Computed values

DD-r²SCANH predicts that monoclinic BiCdS2I (C2/m) has a calculated Eg^dir of 2.608 eV.

HSE06+D3(BJ) gives rhombohedral silicon phosphide (R3m) a calculated Eg^dir of 2.699 eV. Experiment gives SiP (Cmc21) a band gap of 1.71 eV.

PBE0-1/3 gives orthorhombic indium monosulfide (Pnnm) (remark: doubtful: the result may owe much to the strain of another method's geometry) a calculated Eg^dir of 3.784 eV. When it is measured, the smallest direct gap is 2.58 eV (orthorhombic, single crystal, 10 K, optical absorption).

TM predicts that SrO (P63/mmc) (started as P63/mmc) has a calculated Eg^dir of 2.284 eV. Experiment gives SrO (Fm-3m) a smallest direct gap of 5.79 eV (at X, at an unstated temperature, by optical measurements, on a single crystal).

HSE06+D3 gives monoclinic ZrHf2SSe5 (Cm) (+1% biaxial strain parallel to (001)) a calculated Eg^dir of 2.051 eV, a strain-induced change in total energy of 2.069 meV/atom and a direction-averaged in-plane stress σip (positive for tension) of 1.361 GPa.

DD-RSH-CAM predicts that tetragonal ordered Mg0.5Zn0.5Se (P-4m2) (+1.5% biaxial strain parallel to (001)) has a calculated Eg^dir of 3.295 eV.

r2SCAN meta-GGA predicts that tetragonal lithium thioindate (I4/mcm) has a calculated Eg^dir of 2.488 eV. Experimentally, LiInS2 (Pna21) has a band gap of 3.6 eV.

DD-RSH-CAM predicts that hexagonal rubidium chloride (P63/mmc) has a calculated Eg^dir of 8.291 eV. As measured, RbCl (Fm-3m) has a band gap of 8.3 eV.

HSE06+D3(BJ) gives rhombohedral AlSiS (R-3m) (P = 1 GPa) a calculated Eg^dir of 2.321 eV.

r²SCAN50 gives tetragonal YbCs2Cl4 (I4/mmm) (+1.5% biaxial strain parallel to (001)) a calculated Eg^dir of 6.951 eV, a strain-induced change in total energy of 2.293 meV/atom and a direction-averaged in-plane stress σip (positive for tension) of 0.650 GPa.

DFT (PBEsol) predicts that tetragonal lead orthosilicate (I4/mmm) has a calculated Eg^dir of 2.103 eV.

WC gives anti-ReO3 copper nitride (+1.5% biaxial strain parallel to (001)) a calculated Eg^dir of 0.737 eV. In experiments on Cu3N (Pm-3m), the smallest direct gap is 1.9 eV (direct Tauc gap, N-rich film sputtered in N2+Ar at 5.0 Pa, surface oxidised, transmission).

QSGW predicts that tetragonal ordered Ga0.5Al0.5N (P-4m2) (-0.8% biaxial strain parallel to (001)) (remark: doubtful: the differences between the cells may be largely numerical noise or rounding) has a calculated Eg^dir of 5.131 eV.

mBEEF predicts that rhombohedral CdSbSe3 (R-3) has a calculated Eg^dir of 1.141 eV.

rMGGAC gives trigonal Hg2CdSTe2 (P3m1) a calculated Eg^dir of 0.534 eV.

r²SCAN+rVV10 predicts that trigonal LuLi3As2 (P-3m1) has a calculated Eg^dir of 1.672 eV.